Crystal; Symmetry; Case; Functional; Remark; Result; measured
MoHfCAs; P3m1; -; r2SCAN; doubtful: it includes the strain energy of another functional's geometry; enthalpy of formation -0.37 eV per atom; -
RbCsGe2Cl6; Pm; -; PBE0; -; theoretical energy band gap 5.41 eV; -
SnPbBa2O6; P4/mmm; -1% biaxial strain in the (001) plane; r2SCAN; -; "energy difference ΔE with respect to the unstrained lattice 3.141 meV per atom; direction-averaged in-plane stress σ_ip (positive for tension) -3.091 GPa"; -
Zr2W2Se7Te; P3m1; -; rev-vdW-DF2; -; N(E) within ~0.4 eV of E_F 0.316 states/eV per atom; -
Ge2SbS2I3; Cmcm; -; rev-vdW-DF2; -; electron effective mass m* 0.22 mₑ; -
Ru3RhCo2Al6; Cm; -; PBEsol; -; volume 12.6 Å³/atom; -
HfSe2; P21/c; +1% biaxial strain in the (100) plane; PBE; -; frequency of the lowest Γ-point optical mode (negative values denote imaginary frequencies) 46.57 cm^-1; -
Al3PAs2; P3m1; at 3 GPa; PBEsol; without LO-TO splitting; highest optical phonon frequency at Γ 444 cm^-1; -
SnGeSi10; Cm; -3% biaxial strain in the (100) plane, other dimensions held; MACE-MPA-0 (machine-learned potential); -; "energy difference ΔE with respect to the unstrained lattice 26.37 meV per atom; direction-averaged in-plane stress σ_ip (positive for tension) -6.841 GPa"; -
MoSe2 (molybdenum diselenide); -; 2D slab, +3% biaxial strain in its plane; HSE06; -; ionization potential (IP) 5.87 eV; -
NiFeO3; R-3; -; PBE; -; "N(E) within ~0.2 eV of E_F 0.619 states/eV per atom; maximum atom-resolved spin moment 1.319 μB"; -
SnZrPb2O6; Fm-3m; -; MACE-MPA-0 (machine-learned potential); -; volume 14.4 Å³/atom; -
Al6Cu2Rh; C2/m; +2% uniaxial strain along [100]; PBE; -; "cell length a 8.342 Å; b-axis length 5.884 Å; c lattice constant 6.603 Å; theoretical density 4.318 g/cm³; mean nearest-neighbor separation 2.507 Å; smallest first-neighbour distance of aluminum 2.490 Å"; -
ideal β-cristobalite germania; -; -; rigid-ion Morse (force field); -; volume 20.8 Å³/atom; GeO2 (P42/mnm): volume = 9.21 Å³/atom (diffraction)
In2AsSb; P-4m2; on the lattice of In2PSb; vdW-DF-cx; -; theoretical energy band gap 0.00 eV; InAs0.50Sb0.50 (alloy, zinc blende, F-43m): band gap = 0.11 eV (film, 5 K, magneto-infrared transmission)
CoPtSi; F-43m; -; PBEsol; -; volume 13.6 Å³/atom; -
Al3InC3; P-6m2; -; PET-MAD-S 1.6 (machine-learned potential); -; frequency of the lowest Γ-point optical mode (negative values denote imaginary frequencies) 92.93 cm^-1; -
Ti2CO2; I-4m2; at 3 GPa; PBEsol; -; volume 11.9 Å³/atom; -
InAl3O6; R3; -1.5% biaxial strain in the (11-20) plane; HSE06@PBE; -; theoretical lowest direct bandgap 5.599 eV; -
GaSc3Cu2O8; R-3m; -3% biaxial strain in the (11-20) plane; r2SCAN; -; volume 11.1 Å³/atom; -
Ga2AsSb; R3m; -; PBEsol; -; N(E) within ~0.2 eV of E_F 0.029 states/eV per atom; -
open-framework silicon (Si24); Cmcm; -; Tersoff (force field); -; bulk modulus B_0 83 GPa; bulk modulus = 91 GPa (powder, synchrotron X-ray diffraction in a diamond anvil cell)
KLaTi2O6; P4/mmm; -1.2% biaxial strain in the (001) plane; PET-OMat-S+D3(BJ) (machine-learned potential); -; volume 11.8 Å³/atom; -
Mn2YbSb2; P-3m1; -3% biaxial strain in the (0001) plane, other dimensions held; r2SCAN+rVV10; "4f levels left out; 4f moments left out"; "maximum atom-resolved spin moment 4.127 μB; energy difference ΔE with respect to the unstrained lattice 18.84 meV per atom; direction-averaged in-plane stress σ_ip (positive for tension) -4.151 GPa"; unstrained Mn2YbSb2 (trigonal CaAl2Si2-type, P-3m1): ordered moment = 3.6 μB (for Mn, neutron diffraction)
Hf2SrBaO6; P4/mmm; P4/mmm order with 67% unlike pairs; r2SCAN+rVV10; doubtful: it includes the strain energy of another functional's geometry; total energy minus that of the P4/mmm configuration in which 33% of pairs are unlike 1.950 meV per atom; -
BaPbO3; Imma; started as C2/m; PBE; -; enthalpy of formation -1.68 eV per atom; -
GeSi3O8; P-4; -; PBE; -; volume 15.6 Å³/atom; -
Ge3Sb2S3Te3; Cm; +0.75% biaxial strain in the (100) plane; PBEsol; -; "energy difference ΔE with respect to the unstrained lattice 0.557 meV per atom; direction-averaged in-plane stress σ_ip (positive for tension) 0.560 GPa"; -
SnSi2; P-3m1; -; PBEsol; -; volume 23.8 Å³/atom; -
TiHfC; R3m; +1% biaxial strain in the (0001) plane; SCAN; -; theoretical energy band gap 0.00 eV; -
MoWO6; Amm2; -; PBEsol; -; "cell length a 7.422 Å; b-axis length 5.481 Å; c lattice constant 5.504 Å; theoretical density 5.574 g/cm³"; -
SrLa; P-6m2; -; PBEsol; -; "N(E) within ~0.2 eV of E_F 1.692 states/eV per atom; mean Fermi speed 2.312 10⁵ m/s; total-energy difference E − E_Cmmm -22.16 meV per atom"; -